Within HSE06, with r²SCAN's spin-orbit correction, Zn5Te4S (P3m1) is found to have a calculated absorber band gap in the cell of 1.02 eV.
Measurements on CuNbO3 (C2/m) find an optical gap of 2.0 eV (at an unstated temperature). Within HSE06, with r²SCAN's spin-orbit correction, CuNbO₃ (C2/m) is found to have a calculated absorber band gap in the cell of 2.20 eV.